Calculated properties

[r2SCAN+D3(BJ)] CSe2 (space group P42/mnm), at 4 GPa (remark: without LO-TO splitting): highest-frequency Γ mode without LO–TO splitting = 1305 cm-1
[PET-OMat-S (machine-learned potential)] Ir₄Co₄Si₃Ge (space group Pm) (remark: without LO-TO splitting): highest-frequency Γ mode without LO–TO splitting = 391 cm-1
[MACE-MPA-0 (machine-learned potential)] tantalum chromium boride (TaCr₂B₄) (space group Immm) (remark: without LO-TO splitting): highest-frequency Γ mode without LO–TO splitting = 788 cm-1
[rev-vdW-DF2] ordered GaSe₀.₅S₀.₅ (space group R3m), +2% biaxial strain in the (0001) plane, other dimensions held (remark: without LO-TO splitting): highest-frequency Γ mode without LO–TO splitting = 314 cm-1; vs measured: unstrained GaSe0.5S0.5 (alloy, layered hexagonal, P63/mmc): highest zone-centre phonon 340 cm⁻¹ (Raman spectroscopy)
[DFT-PBEsol] magnesium copper aluminum selenide (Mg₂CuAlSe₄) (space group I-42m) (remark: without LO-TO splitting): highest-frequency Γ mode without LO–TO splitting = 343 cm-1
[DFT-PBEsol] calcium copper arsenide (CaCuAs) (space group P-6m2) (remark: without LO-TO splitting): highest-frequency Γ mode without LO–TO splitting = 246 cm-1
[DFT-PBEsol] lithium gold antimonide (Li₄Au₃Sb) (space group I4/mmm) (remark: without LO-TO splitting): highest-frequency Γ mode without LO–TO splitting = 387 cm-1
[PET-OMat-S (machine-learned potential)] Ti-Co-Ni-Al compound Ti₂Co₅NiAl₄ (space group I4/mmm) (remark: without LO-TO splitting): highest-frequency Γ mode without LO–TO splitting = 357 cm-1
[hybrid DFT (HSE06)] cobalt tungsten antimonide (CoWSb₂) (space group P6₃/mmc) (remark: without LO-TO splitting): highest-frequency Γ mode without LO–TO splitting = 253 cm-1
[rVV10] SiH₃BrClF (space group Pnma) (remark: without LO-TO splitting): highest-frequency Γ mode without LO–TO splitting = 2245 cm-1
[PET-OMat-S (machine-learned potential)] nickel copper indium antimonide (Ni₂Cu₂InSb) (space group P-6m2) (remark: without LO-TO splitting): highest-frequency Γ mode without LO–TO splitting = 217 cm-1
[PET-MAD-S 1.6 (machine-learned potential)] Sn₄N₂TeSe (space group P-6m2) (remark: without LO-TO splitting): highest-frequency Γ mode without LO–TO splitting = 237 cm-1
[PET-OMAD-S+D3(BJ) (machine-learned potential)] C6H7NO3 (space group P21/m) (remark: without LO-TO splitting): highest-frequency Γ mode without LO–TO splitting = 3143 cm-1
[MACE-MPA-0 (machine-learned potential)] Ti4AuAsP2 (space group P-6m2) (remark: without LO-TO splitting): highest-frequency Γ mode without LO–TO splitting = 329 cm-1
[PET-OMat-S (machine-learned potential)] Ca3W2N6 (space group I4/mmm) (remark: without LO-TO splitting): highest-frequency Γ mode without LO–TO splitting = 899 cm-1
[EAM (force field)] Ni-Cu-Pt-Al compound Ni₂Cu₃Pt₃Al₂ (space group Pm) (remark: doubtful: it relaxed to a cell whose proportions differ from the given one's by over 8%; without LO-TO splitting): highest-frequency Γ mode without LO–TO splitting = 374 cm-1
[DFT (r2SCAN)] Co-Au-In compound Co₄Au₅In (space group P4/mmm) (remark: doubtful: it relaxed to a cell whose proportions differ from the given one's by over 8%; without LO-TO splitting): highest-frequency Γ mode without LO–TO splitting = 206 cm-1
[PET-OMAD-S (machine-learned potential)] potassium lithium zinc telluride (KLiZnTe₂) (space group I-4m2) (remark: without LO-TO splitting): highest-frequency Γ mode without LO–TO splitting = 341 cm-1
[SevenNet-0 (machine-learned potential)] Sc-Hf-Ta-Co compound Sc₄HfTaCo₆ (space group I4/mmm) (remark: without LO-TO splitting): highest-frequency Γ mode without LO–TO splitting = 205 cm-1
[SevenNet-0 (machine-learned potential)] rubidium lithium cadmium selenide (RbLiCdSe₂) (space group I-4m2) (remark: without LO-TO splitting): highest-frequency Γ mode without LO–TO splitting = 274 cm-1
[hybrid DFT (HSE06)] Mn-Ag compound Mn₃Ag₂ (space group I4/mmm) (remark: without LO-TO splitting): highest-frequency Γ mode without LO–TO splitting = 202 cm-1
[DFT-PBEsol] Li₄MnVAs₃O₁₂ (space group P1) (remark: without LO-TO splitting): highest-frequency Γ mode without LO–TO splitting = 868 cm-1
[PBEsol+D3(BJ)] AgSbS₂ (space group P4mm) (remark: without LO-TO splitting): highest-frequency Γ mode without LO–TO splitting = 280 cm-1
[SevenNet-l3i5 (machine-learned potential)] Ta-Co-Rh compound TaCoRh₆ (space group P4/mmm) (remark: without LO-TO splitting): highest-frequency Γ mode without LO–TO splitting = 208 cm-1